DFT results

SevenNet-0 (machine-learned potential) gives anti-La2O3-type Mg<sub>3</sub>Sb<sub>2</sub> an elastic tensor component C<sub>44</sub> of 17.76 GPa, a Hill-averaged Poisson ratio of 0.334, a polycrystalline longitudinal sound velocity of 3.927 km s⁻¹, a v<sub>t</sub> (polycrystal) of 1.962 km s⁻¹ and a Debye characteristic temperature from elastic data of 219.3 K. In the lab, Mg3Sb2 (P-3m1) shows a longitudinal speed of sound of 3.79 km/s, a transverse speed of sound of 1.98 km/s and a Debye temperature of 241 K (single crystal, calorimetric, T^3 term of low-temperature heat capacity). PET-OMAD-S (machine-learned potential) gives Al<sub>3</sub>As<sub>2</sub>Sb in I-4m2 an elastic tensor component C<sub>44</sub> of 42.77 GPa, a Hill-averaged Poisson ratio of 0.273, a theoretical Vickers hardness (H<sub>v</sub>, empirical model) of 4.889 GPa, a polycrystalline longitudinal sound velocity of 5.138 km s⁻¹, a v<sub>t</sub> (polycrystal) of 2.872 km s⁻¹ and a Debye characteristic temperature from elastic data of 326.2 K. PET-OMat-S (machine-learned potential) predicts that RhNiCuAl<sub>3</sub> in P4mm has an elastic tensor component C<sub>44</sub> of 103.2 GPa, a Hill-averaged Poisson ratio of 0.298, a polycrystalline longitudinal sound velocity of 6.108 km s⁻¹, a v<sub>t</sub> (polycrystal) of 3.277 km s⁻¹ and a Debye characteristic temperature from elastic data of 463.9 K. MACE-MPA-0 (machine-learned potential) predicts that TaNb5C6 in P-6 has an elastic tensor component C<sub>44</sub> of 78.93 GPa, a Hill-averaged Poisson ratio of 0.362, a polycrystalline longitudinal sound velocity of 6.822 km s⁻¹, a v<sub>t</sub> (polycrystal) of 3.169 km s⁻¹ and a Debye characteristic temperature from elastic data of 458.5 K. PET-OMat-S (machine-learned potential) gives PbHgSSe in P4/mmm an elastic tensor component C<sub>44</sub> of 13.96 GPa, a Hill-averaged Poisson ratio of 0.318, a polycrystalline longitudinal sound velocity of 3.055 km s⁻¹, a v<sub>t</sub> (polycrystal) of 1.577 km s⁻¹ and a Debye characteristic temperature from elastic data of 177.6 K. SevenNet-l3i5 (machine-learned potential) predicts that wurtzite AlN in P63mc has an elastic tensor component C<sub>44</sub> of 109.9 GPa, a Hill-averaged Poisson ratio of 0.257, a theoretical Vickers hardness (H<sub>v</sub>, empirical model) of 17.34 GPa, a polycrystalline longitudinal sound velocity of 10.47 km s⁻¹, a v<sub>t</sub> (polycrystal) of 5.988 km s⁻¹ and a Debye characteristic temperature from elastic data of 901.0 K. As measured, it has a C44 of 118 GPa, a Poisson's ratio of 0.238 (ceramic, hot pressed, 1% porosity), a Knoop hardness of 1200 kgf/mm² (wurtzite, 300 K), a longitudinal speed of sound of 10500 m/s (ceramic), a transverse speed of sound of 6.4 km/s (from the single-crystal elastic constants) and a Debye temperature of 1150 K (298 K). GGA-PBE gives palladium an elastic tensor component C<sub>44</sub> of 63.70 GPa. In experiments on Pd (Fm-3m), the C44 is 72 GPa (fcc, 300 K). GGA-PBE predicts that Cd2Hg2S3Se in P3m1 (remark: doubtful) has an elastic tensor component C<sub>44</sub> of 12.29 GPa, a Hill-averaged Poisson ratio of 0.367, a polycrystalline longitudinal sound velocity of 3.331 km s⁻¹, a v<sub>t</sub> (polycrystal) of 1.526 km s⁻¹ and a Debye characteristic temperature from elastic data of 169.9 K. PET-OMat-S (machine-learned potential) gives Mn2NiCu in R3m an elastic tensor component C<sub>44</sub> of 75.86 GPa, a Hill-averaged Poisson ratio of 0.271, a polycrystalline longitudinal sound velocity of 5.743 km s⁻¹, a v<sub>t</sub> (polycrystal) of 3.221 km s⁻¹ and a Debye characteristic temperature from elastic data of 479.5 K. SevenNet-0 (machine-learned potential) gives InGaAl2O6 in R3, rhombohedral an elastic tensor component C<sub>44</sub> of 65.09 GPa, a Hill-averaged Poisson ratio of 0.309, a polycrystalline longitudinal sound velocity of 7.294 km s⁻¹, a v<sub>t</sub> (polycrystal) of 3.835 km s⁻¹ and a Debye characteristic temperature from elastic data of 590.2 K. PET-OMat-S (machine-learned potential) gives TaSi<sub>4</sub>C<sub>5</sub> in R3m an elastic tensor component C<sub>44</sub> of 77.71 GPa, a Hill-averaged Poisson ratio of 0.247, a polycrystalline longitudinal sound velocity of 8.355 km s⁻¹, a v<sub>t</sub> (polycrystal) of 4.840 km s⁻¹ and a Debye characteristic temperature from elastic data of 714.0 K. LDA predicts that NaAgSe in P4/nmm (remark: doubtful) has an elastic tensor component C<sub>44</sub> of 17.28 GPa, a Hill-averaged Poisson ratio of 0.321, a polycrystalline longitudinal sound velocity of 3.545 km s⁻¹, a v<sub>t</sub> (polycrystal) of 1.821 km s⁻¹ and a Debye characteristic temperature from elastic data of 223.0 K.